First-principles data

PBE gives ordered W0.5Mo0.5Ru3 [P-6m2, #187] (-4.5% biaxial strain in the (11-20) plane) an a-axis length of 5.382 Å, a lattice constant c of 4.164 Å, a density ρ of 13.50 g/cm^3, a nearest-neighbor distance averaged over all atoms of 2.617 Å, a shortest Mo nearest-neighbour distance of 2.613 Å and a longest Mo bond length in the first coordination shell of 2.878 Å. PET-OMat-S (machine-learned potential) predicts that In3BAs3Bi [Amm2, #38] (remark: without LO-TO splitting) has a top zone-centre optical mode of 541 cm⁻¹. PBE predicts that Al2CuNi [P4/mmm, #123] (+1.5% biaxial strain in the (001) plane) has a lowest q = 0 optical phonon frequency ν_opt (minus sign if imaginary) of 142.5 cm⁻¹. PBEsol gives TiZr2HfO8 [C222, #21] (+1.6% uniaxial strain along [001], other dimensions held) an E_strained − E_unstrained of 2.862 meV/atom and a uniaxial stress (+ tensile, − compressive) of 4.213 GPa. r2SCAN predicts that MgSiO3 [R3c] has a formation enthalpy of -2.9 eV atom⁻¹. Experiment gives MgSiO3 (enstatite, Pbca) a formation enthalpy of -1548.9 kJ/mol (298 K). RPBE predicts that PtGe [F-43m, #216] (remark: without LO-TO splitting) has a top zone-centre optical mode of 212 cm⁻¹. PBE gives Sn2LaKO6 [P4/mmm, #123] (at 2.5 GPa) an atomic volume of 14 Å³ per atom. MACE-MPA-0 (machine-learned potential) gives Co2SrAs2 [I4/mmm, #139] (+4.5% shear strain between [001] and [110]) an E_strained − E_unstrained of 3.420 meV/atom and a shearing stress (τ) of 1.336 GPa. vdW-DF gives Hf2SrBaO6 [P4/mmm, #123] an electron band mass of 0.47 m0. LDA gives NbVO4 [Cmmm, #65] an electronic density of states near the Fermi level (within about 0.2 eV) of 0.608 states/eV per atom, a spin polarisation of the electronic states near the Fermi level of 76.74 % and a largest local magnetic moment (spin contribution) of 1.281 μB. PBEsol gives Sn3HfO8 [C222, #21] (on the lattice of HfTi3O8) a lowest q = 0 optical phonon frequency ν_opt (minus sign if imaginary) of -152.3 cm⁻¹, an ε∞ (isotropic average) of 3.751 and a mean long-wavelength refractive index of 1.937. rev-vdW-DF2 predicts that rhombohedral graphite (C) (-1% biaxial strain in the (0001) plane) has a lowest q = 0 optical phonon frequency ν_opt (minus sign if imaginary) of 850.8 cm⁻¹. PBE gives SnGe4Si [Imm2, #44] (+2% biaxial strain in the (001) plane, other dimensions held) a calculated Eg of 0.0 eV. HSE06@PBE gives Li2O [Fm-3m, #225] a calculated Eg of 6.7 eV. When it is measured, the optical gap is 6.6 eV (optical absorption). LDA gives SnO2 [Fd-3m, #227] an atomic volume of 28 Å³ per atom. In the lab, SnO2 (P42/mnm) shows a volume of 11.92 Å³/atom (diffraction). PBE0@PBE predicts that GeO2 [C2221, #20] has a calculated minimum vertical band gap of 6.268 eV. In the lab, GeO2 (rutile, P42/mnm) shows a band gap of 4.68 eV (10 K, optical absorption).